Simulation summary

Measurements on AlPO4 (P3121) find a volume of 12.86 Å³/atom (diffraction). PET-MAD-S 1.6 (machine-learned potential) gives β-cristobalite AlPO4 (F-43m) a cell volume per atom of 18 Å^3/atom.